Simulation summary

DFT-r2SCAN gives Be2GeO4 (space group R-3, rhombohedral) a volume per atom of 9.4 Å^3/atom. r2SCAN+rVV10 gives calcium chromium sulfide (Ca3CrS4) (space group Cmce, orthorhombic) a volume per atom of 21.4 Å^3/atom. r2SCAN+U+rVV10 predicts that potassium manganese oxide (KMnO2) (space group Cm, monoclinic) has a volume per atom of 12.8 Å^3/atom. r2SCAN+rVV10 predicts that Ba7O2H7Cl3 (space group R3m) has a volume per atom of 22.8 Å^3/atom. In the lab, Ag2O (Pn-3m) shows a volume of 17.98 Å³/atom (diffraction). DFT-r2SCAN predicts that hexagonal Ag2O (no spin) has a volume per atom of 14.2 Å^3/atom. DFT-r2SCAN gives cesium calcium chloride (CsCaCl3) (space group Pm-3m, cubic) a volume per atom of 31.6 Å^3/atom. r2SCAN+rVV10 gives MgK2SiS4 (space group I-42m, tetragonal) a volume per atom of 22.9 Å^3/atom. DFT-r2SCAN predicts that actinium protactinium oxide (AcPaO4) (space group C2/m, monoclinic) has a volume per atom of 14.9 Å^3/atom.